First-principles data

Experiment gives Cu2WO4 (P1) a volume of 12.58 Å³/atom (diffraction). Calculations on Cu2WO4 (space group Fmm2) with DFT-HSE06 yield an atomic volume of 13.3 Å³/atom.
With DFT-PBE, we obtain for Sb2SiO5 (space group P-421m) an atomic volume of 25.7 Å³/atom.
Calculations on ScMn6Ga2Ge4 (space group P6/mmm) with DFT-PBE yield an atomic volume of 14.1 Å³/atom.
With DFT-r2SCAN, we obtain for Cs2CuAlF6 (space group R-3m) an atomic volume of 15.9 Å³/atom.